{"formula": "Cs6SBr4", "sg": "R-3c", "xc": "r²SCAN+rVV10", "volume [Å³ per atom]": 44.6}
{"formula": "Li2BeSiO4", "sg": "Pc", "xc": "DFT-r2SCAN", "volume [Å³ per atom]": 8.8, "experimental value": "volume = 8.88 Å³/atom (diffraction)"}
{"formula": "PrY7Ta24N48", "sg": "Cm", "xc": "r²SCANh", "volume [Å³ per atom]": 11.3}
{"formula": "Ni5Cu7", "sg": "P-3m1", "xc": "DFT-r2SCAN", "volume [Å³ per atom]": 11.0}
{"formula": "InGaO3 II", "xc": "DFT-HSE06", "volume [Å³ per atom]": 11.5, "experimental value": "volume = 11.42 Å³/atom (diffraction)"}
{"formula": "Pr(CN2)F", "sg": "Cmcm", "xc": "r²SCAN+rVV10", "volume [Å³ per atom]": 12.7}
{"formula": "Sb2Se", "sg": "P-3m1", "xc": "r²SCAN+rVV10", "volume [Å³ per atom]": 29.0}
{"formula": "AuRuTe4", "sg": "P2/m", "xc": "DFT-r2SCAN", "volume [Å³ per atom]": 27.2}
{"formula": "Sm2InTe", "sg": "R-3m", "xc": "r²SCAN+rVV10", "volume [Å³ per atom]": 30.6}
{"formula": "LiBa7W8O32", "sg": "I-4", "xc": "B3LYP", "volume [Å³ per atom]": 17.2}
{"formula": "chalcopyrite ZnGeP2", "xc": "HSEsol", "volume [Å³ per atom]": 19.6, "experimental value": "volume = 20.05 Å³/atom (diffraction)"}
{"formula": "Hf7Ge(CN2)16", "sg": "C2", "xc": "r²SCANh", "volume [Å³ per atom]": 15.6}
{"formula": "Li2CuGa2", "sg": "R-3m", "xc": "DFT-r2SCAN", "volume [Å³ per atom]": 13.5}
{"formula": "Fe3Ni13", "sg": "P-6m2", "xc": "DFT-r2SCAN", "volume [Å³ per atom]": 10.8}
{"formula": "1T-NbTe2", "case": "no spin", "xc": "r²SCAN+D4", "volume [Å³ per atom]": 27.5, "experimental value": "NbTe2 (C2/m): volume = 26.20 Å³/atom (diffraction)"}
{"formula": "Pb4SeS3", "sg": "R-3m", "xc": "r²SCAN+rVV10", "volume [Å³ per atom]": 26.9}
{"formula": "ScMnAl4", "sg": "I4/mmm", "xc": "DFT-r2SCAN", "volume [Å³ per atom]": 16.0}
{"formula": "ThZrBi", "sg": "I4/mmm", "xc": "r²SCAN+rVV10", "volume [Å³ per atom]": 28.1}
{"formula": "RhCu3", "sg": "I4/mmm", "xc": "DFT-r2SCAN", "volume [Å³ per atom]": 12.2}
{"formula": "Hg3TeS2", "sg": "Imm2", "xc": "r²SCAN+rVV10", "volume [Å³ per atom]": 28.4}
{"formula": "Ti7MoN8", "sg": "Fm-3m", "xc": "DFT-r2SCAN", "volume [Å³ per atom]": 9.5}
{"formula": "NaSrYWO6", "sg": "P21", "xc": "DFT-r2SCAN", "volume [Å³ per atom]": 13.4}
{"formula": "SrHg16Cd15O32", "sg": "C2/m", "xc": "r²SCANh", "volume [Å³ per atom]": 16.3}
{"formula": "TiGa2", "sg": "I41/amd", "xc": "DFT-r2SCAN", "volume [Å³ per atom]": 15.4}
{"formula": "W11Cr5", "sg": "Pm", "xc": "DFT-PBEsol", "volume [Å³ per atom]": 14.4}
{"formula": "TcAl6", "sg": "Cmcm", "xc": "DFT (LDA)", "volume [Å³ per atom]": 15.6}
{"formula": "BaRh5P2", "sg": "Immm", "xc": "DFT-r2SCAN", "volume [Å³ per atom]": 16.4}
{"formula": "CaTi3Bi4", "sg": "P-3m1", "xc": "DFT-r2SCAN", "volume [Å³ per atom]": 32.2}
{"formula": "YPd4In6", "sg": "P-6m2", "case": "no spin", "xc": "DFT-r2SCAN", "volume [Å³ per atom]": 20.5}
{"formula": "antifluorite Mg2Ge", "sg": "Fm-3m", "xc": "DFT-r2SCAN", "volume [Å³ per atom]": 21.5}
{"formula": "ordered BiTe0.5Se2.5", "sg": "Cmcm", "xc": "r²SCAN+rVV10", "volume [Å³ per atom]": 33.4}
{"formula": "Hf8C5", "sg": "R-3m", "xc": "DFT-r2SCAN", "volume [Å³ per atom]": 15.2}